| formula | symmetry | system | method | remark | result | expt. |
|---|---|---|---|---|---|---|
| Zn4MgO5 | R3m, no. 160 | (0001)-plane biaxial strain: +4.5% | LDA | - | hole mass (harmonic mean over directions) 0.477 m_e | - |
| Al8AsPSb6 | Amm2 | - | HSE06 | - | theoretical smallest direct gap 1.411 eV | - |
| InGaAl4N6 | P3m1 | +1.5% biaxial strain in the (0001) plane, other dimensions held | PBE | - | mean electron effective mass 0.27 electron masses | - |
| Al2Zr8C3N3 | P-3m1, no. 164 | - | PBE | doubtful | formation energy -1.16 eV per atom | - |
| In2PCl | R3m, no. 160 | - | rev-vdW-DF2 | doubtful | hole mass (harmonic mean over directions) 1.075 m_e | - |
| wurtzite aluminium antimonide | - | applied [1-100]–[0001] shear of +4.5% | PBEsol | - | lowest optical phonon at the zone centre (negative if imaginary) 43.69 cm⁻¹ | - |
| Zn5Ni4Pt | C2/m, no. 12 | uniaxial strain ε = -3% along [100] | PBEsol | - | lattice constant a 7.428 Å; lattice constant b 3.876 Å; lattice constant c 8.419 Å; density 10.47 g/cm³; mean distance to the nearest neighbour 2.467 Å; shortest distance from Ni to its first shell of neighbours 2.442 Å | - |
| rock-salt LaAs | Fm-3m | - | revPBE+D3(BJ) | without LO-TO splitting | highest zone-center phonon frequency 143 cm⁻¹ | - |
| rhombohedral lithium metaniobate | R3c, no. 161 | - | PET-OMat-S (machine-learned potential) | - | volume 11.1 Å³ per atom | volume 10.63 Å³/atom (293 K, diffraction) |
| Cd2SeTe | P3m1 | - | PET-OMat-S (machine-learned potential) | - | shear modulus (Hill average) 13.72 GPa; Young's modulus (Hill average) 36.80 GPa; elastic constant C11 58.18 GPa; elastic constant C12 31.64 GPa; elastic constant C13 25.69 GPa; elastic constant C33 65.40 GPa | - |
| Ni2Pt2Fe3Mn | Pmmm, no. 47 | - | PET-OMat-S (machine-learned potential) | - | lowest optical phonon at the zone centre (negative if imaginary) 90.26 cm⁻¹ | - |
| BiV2O6 | P42/mnm, no. 136 | - | r2SCAN | - | net magnetic moment 0.11 μB per atom | - |
| Ga4P3As | Cm, no. 8 | uniaxial strain ε = +3% along [010] | PBEsol | - | theoretical band gap 0.92 eV | GaP0.75As0.25 (alloy, F-43m): band gap 2.12 eV (300 K, indirect, single-crystal epitaxial film, optical measurement) |
| zinc-blende SiGe | - | - | PET-MAD-S 1.6 (machine-learned potential) | - | shear modulus (Hill average) 47.42 GPa; Young's modulus (Hill average) 118.3 GPa; elastic constant C11 123.9 GPa; elastic constant C12 55.10 GPa; elastic constant C44 58.81 GPa | - |
| Ta2WMoS8 | Pmm2 | -3% biaxial strain in the (010) plane, other dimensions held | LDA | - | density of states within about 0.4 eV of the Fermi level 0.413 states/eV per atom | - |
| CsCl-type ruthenium monosilicide | - | applied [001]–[110] shear of +1.2% | PBE | doubtful | density of states within about 0.2 eV of the Fermi level 0.141 states/eV per atom | - |
| Cd2CaP2 | P-3m1, no. 164 | +1.6% strain along the [11-20] axis, no transverse cell relaxation | PBEsol | - | energy relative to the unstrained cell 1.851 meV/atom; uniaxial stress, positive in tension 1.959 GPa | - |
| Cd4SSe2Te | Pmm2, no. 25 | +2% strain along the [010] axis, no transverse cell relaxation | PBEsol | - | mean distance to the nearest neighbour 2.643 Å; shortest distance from Se to its first shell of neighbours 2.653 Å; longest distance from Se to its first shell of neighbours 2.666 Å | - |
| cadmium monosulfide (CdS) | P63mc, no. 186 | lattice parameters set to CdSe values | PBEsol | without LO-TO splitting | highest zone-center phonon frequency 245 cm⁻¹ | CdS (F-43m): highest zone-centre phonon 246 cm⁻¹ (film, 4.1 nm, 100 K, in situ resonant Raman) |
| AlB2-type HfB2 | P6/mmm | +0.8% uniaxial strain along [0001] | r2SCAN | - | lowest optical phonon at the zone centre (negative if imaginary) 442.3 cm⁻¹ | - |
| SnBi2MgO6 | Cm, no. 8 | - | PBE | - | lattice constant a 6.024 Å; lattice constant b 5.820 Å; lattice constant c 8.256 Å; density 7.544 g/cm³; mean distance to the nearest neighbour 2.049 Å; β of the conventional cell 92.27 ° | - |
| AlB3N2P2 | P3m1, no. 156 | - | LDA | - | hole mass (harmonic mean over directions) 0.399 m_e | - |
| cobalt monoaluminide (CoAl) | R-3m, no. 166 | - | PBE | - | net magnetic moment 0.32 μB per atom | - |
| Sn2PdAu | P-3m1, no. 164 | - | PET-OMAD-S (machine-learned potential) | - | lowest optical phonon at the zone centre (negative if imaginary) 77.33 cm⁻¹ | - |